orthorhombic BiSbO₃ (space group Pna2₁, #33), uniaxial [100] strain of +3%, laterally clamped; PBEsol; lowest optical phonon at the zone centre (negative if imaginary) 32.09 cm⁻¹; mean electronic relative permittivity 5.588; long-wavelength refractive index (mean over directions) 2.364
VNb2CN2 (space group I4/mmm); MACE-MPA-0 (machine-learned potential); lowest optical phonon at the zone centre (negative if imaginary) 92.74 cm⁻¹
Heusler SnPd₂Y, at 7.5 GPa; HSE06; lowest optical phonon at the zone centre (negative if imaginary) 75.91 cm⁻¹
tetragonal YLa₂Mg (space group P4mm, #99), (001) biaxial strain, ε = -0.8%; HSE06; lowest optical phonon at the zone centre (negative if imaginary) 64.88 cm⁻¹
tetragonal CdSiP₂ (cadmium silicon diphosphide) (space group I4̄2d, #122), at 2 GPa; r2SCAN; lowest optical phonon at the zone centre (negative if imaginary) 67.80 cm⁻¹; mean lattice thermal conductivity at 300 K 13.71 W/(m K); lattice thermal conductivity across the c axis at 300 K 14.13 W/(m K); lattice thermal conductivity along the c axis at 300 K 12.86 W/(m K); mean lattice thermal conductivity at 300 K with a single isotope of each element 14.16 W/(m K) [experiment: CdSiP2 (I-42d) at ambient pressure: thermal conductivity 13.6 W/(m K) (295 K); CdSiP2 (chalcopyrite, I-42d) at ambient pressure: thermal conductivity 13.6 W/(m K) (single crystal)]
trigonal PdKCsC₂ (space group P3m1, #156); MACE-MPA-0 (machine-learned potential); lowest optical phonon at the zone centre (negative if imaginary) 27.30 cm⁻¹
orthorhombic Mo₄NbSi (space group Amm2, #38), under uniaxial strain of +1% in the [001] direction; r2SCAN; lowest optical phonon at the zone centre (negative if imaginary) 104.4 cm⁻¹
tetragonal AlBP₂ (space group P4̄m2, #115), at 4 GPa; PBEsol; lowest optical phonon at the zone centre (negative if imaginary) 170.0 cm⁻¹
tetragonal SnAg₂MgSe₄ (space group I4̄2m, #121), (100) biaxial strain, ε = +1%; HSE06; lowest optical phonon at the zone centre (negative if imaginary) 38.39 cm⁻¹
3R-TaS2 (space group R3m), -2% biaxial strain in the (0001) plane; r2SCAN+D3(BJ); lowest optical phonon at the zone centre (negative if imaginary) 240.9 cm⁻¹
monoclinic Cd₂CaCs₂Se₄ (space group C2/m, #12), -3% biaxial strain in (010), no Poisson relaxation; r2SCAN; lowest optical phonon at the zone centre (negative if imaginary) 49.24 cm⁻¹; mean electronic relative permittivity 4.870; long-wavelength refractive index (mean over directions) 2.207
orthorhombic HfPSe (space group Immm, #71); PBEsol; lowest optical phonon at the zone centre (negative if imaginary) 96.95 cm⁻¹
rhombohedral Ga₂Cd₂O₅ (space group R3m, #160); MACE-MPA-0+D3(BJ) (machine-learned potential); lowest optical phonon at the zone centre (negative if imaginary) 34.60 cm⁻¹
orthorhombic Pt₅Mn (space group Cmmm, #65); PET-OMat-S (machine-learned potential); lowest optical phonon at the zone centre (negative if imaginary) 88.85 cm⁻¹
tetragonal In₂Pt₂CdMg (space group P4̄m2, #115), +2% biaxial strain in (001), no Poisson relaxation; PBEsol; lowest optical phonon at the zone centre (negative if imaginary) 70.33 cm⁻¹
rhombohedral AgBa₂N (space group R3m, #160); PBEsol; lowest optical phonon at the zone centre (negative if imaginary) 55.15 cm⁻¹
tetragonal AgAuMg₂ (space group P4/mmm, #123); PBEsol; lowest optical phonon at the zone centre (negative if imaginary) 50.83 cm⁻¹; resistivity from phonons at 300 K (in the basal plane) 4.991 μΩ cm; resistivity from phonons at 300 K (along c) 5.066 μΩ cm; electron-phonon coupling constant λ 0.289; electrons' mean free path at 300 K 19.99 nm
monoclinic Zn₅BeSSe₅ (space group Pm, #6), at 0.5 GPa; PBEsol; lowest optical phonon at the zone centre (negative if imaginary) 48.94 cm⁻¹; mean electronic relative permittivity 6.952; long-wavelength refractive index (mean over directions) 2.637
orthorhombic CsHO (space group Cmc2₁, #36), (001) biaxial strain, ε = -3%; LDA; lowest optical phonon at the zone centre (negative if imaginary) 81.40 cm⁻¹
Mg2HgZn5Se8 (space group P3m1); SevenNet-0 (machine-learned potential); lowest optical phonon at the zone centre (negative if imaginary) 15.13 cm⁻¹
monoclinic TlKS (space group P2₁/m, #11); revPBE0; lowest optical phonon at the zone centre (negative if imaginary) 41.28 cm⁻¹
monoclinic GaNbO₄ (gallium orthoniobate) (space group C2/m, #12), +4.5% biaxial strain in (010), no Poisson relaxation; HSE06; lowest optical phonon at the zone centre (negative if imaginary) 106.4 cm⁻¹
tetragonal Ca₄AsSbO (space group I4mm, #107), (100) biaxial strain, ε = +1.6%; PBEsol; lowest optical phonon at the zone centre (negative if imaginary) 84.80 cm⁻¹
rhombohedral Pt₂PdSb₂ (space group R3̄m, #166), under uniaxial strain of +2% in the [11̄00] direction; r2SCAN; lowest optical phonon at the zone centre (negative if imaginary) 62.36 cm⁻¹